Task: estimate the PET-OMAD-S (machine-learned potential) result for rhombohedral ScNbCS (space group R3m, #160).
Answer: bulk modulus K 158 GPa

Q: What does PBEsol give for siderite (iron carbonate) (ferromagnetic)?
A: The cell parameter a is 4.675 Å, the cell length c is 14.89 Å, the mass per unit volume is 4.096 g/cm3 and the mean NN distance is 1.457 Å.
In experiments on FeCO3 (R-3c), a = 4.686, c = 15.362 Å (single crystal, single-crystal X-ray diffraction). In experiments on FeCO3 (calcite type, R-3c), the density is 3.96 g/cm³.

Task: estimate the r2SCAN result for a sheet of ZrSSe.
Answer: mean NN distance 2.611 Å, thickness d from the bottommost to the topmost atom 3.206 Å, cell parameter a 3.749 Å, lattice constant b 6.491 Å and average distance from the Zr site to its 6 nearest neighbors 2.634 Å

Q: What does HSE03 give for hexagonal Cs<sub>3</sub>ClBr<sub>2</sub> (space group P-6m2, #187)?
A: The calculated energy band gap is 5.23 eV.

Task: estimate the r2SCAN+rVV10 result for tetragonal BaPbTiSnO<sub>6</sub> (space group I-4, #82) (remark: doubtful: it includes the strain energy of another functional's geometry).
Answer: formation energy from the elements -2.61 eV/atom

Task: estimate the SCAN result for monoclinic HfTi<sub>2</sub>SnS<sub>8</sub> (space group C2/m, #12).
Answer: calculated energy band gap 0.00 eV

Task: estimate the PBE result for antiperovskite silver sulfide iodide (space group Pm-3m, #221).
Answer: mass per unit volume 6.447 g/cm3, mean NN distance 2.702 Å, cell parameter a 4.991 Å and shortest Ag nearest-neighbor distance 2.495 Å
Experiment gives it a density of 6.86 g/cm³ (β, single crystal, measured density) and a = 4.89 Å (diffraction).

Q: What does PBEsol give for rhombohedral Ru<sub>2</sub>CoNi (space group R-3m, #166) ((11-20)-plane biaxial strain: -1.2%)?
A: The cell length c is 24.54 Å, the mass per unit volume is 11.27 g/cm3, the mean NN distance is 2.512 Å, the shortest Co nearest-neighbour distance is 2.503 Å, the maximum first-shell Co–neighbour separation r<sub>max</sub> is 2.605 Å and the strain perpendicular to the (11-20) plane is 0.799 %.

Q: What does revTPSS give for BiAlPAs (space group Pmm2) (at 2 GPa)?
A: The ⟨v<sub>F</sub>⟩ is 5.780 10⁵ m/s.

Q: What does PBE give for trigonal Ga<sub>8</sub>N<sub>5</sub>P<sub>3</sub> (space group P3m1, #156) ((0001)-plane biaxial strain: +1.5%)?
A: The E<sub>strain</sub> is 4.397 meV/atom and the mean in-plane stress (negative in compression) is 3.147 GPa.

Q: What does PBE+D3(BJ) give for gamma-indium sulfide ((0001)-plane biaxial strain: +2%)?
A: The cell parameter a is 3.884 Å, the cell length c is 8.804 Å, the mass per unit volume is 4.704 g/cm3, the mean NN distance is 2.601 Å, the shortest S nearest-neighbour distance is 2.538 Å and the maximum first-shell S–neighbour separation r<sub>max</sub> is 2.854 Å.
When unstrained In2S3 (γ, P-3m1) is measured, a = 3.8, c = 9.04 Å (high-temperature modification). When unstrained In2S3 (γ, layered, P-3m1) is measured, the density is 4.8 g/cm³ (stabilised with Sb).

Q: What does PBE give for KAg2AsO4 (space group I-42m) (+3% uniaxial strain along [110])?
A: The avg. transverse strain ε<sub>T</sub> is -1.347 %.

Q: What does PBE+D3(BJ) give for monoclinic ordered Zr<sub>0.5</sub>Ti<sub>0.5</sub>SnS<sub>4</sub> (space group P2/m, #10)?
A: The average volume per atom is 21.3 A^3/atom.

Q: What does MACE-MPA-0 (machine-learned potential) give for tetragonal ordered Na<sub>0.5</sub>Li<sub>0.5</sub>FeP (space group P4mm, #99)?
A: The average volume per atom is 15.1 A^3/atom.

Task: estimate the r2SCAN result for orthorhombic Ag<sub>2</sub>CuBi (space group Pmm2, #25).
Answer: density of states N(E) averaged over approximately E<sub>F</sub> ± 0.2 eV 0.347 states/eV per atom

Task: estimate the PBEsol result for trigonal ordered Sc<sub>0.25</sub>Ga<sub>0.25</sub>Al<sub>0.5</sub>N (space group P3m1, #156) ((0001)-plane biaxial strain: +1.5%).
Answer: strain perpendicular to the (0001) plane -1.151 %